Calculated properties

crystal & space group & system & theory & calculated electronic band gap [eV] & lab value \\
\hline
Ba2CaWO6 (barium calcium tungsten oxide) & Fm-3m, No. 225 & -0.8% (001) biaxial strain & HSE06@PBE & 4.59 & unstrained Ba2CaWO6 (I4/m): optical gap = 3.6 eV (at room temperature, from the onset of optical absorption) \\
WSTe & - & 2D sheet & RPBE & 1.31 & - \\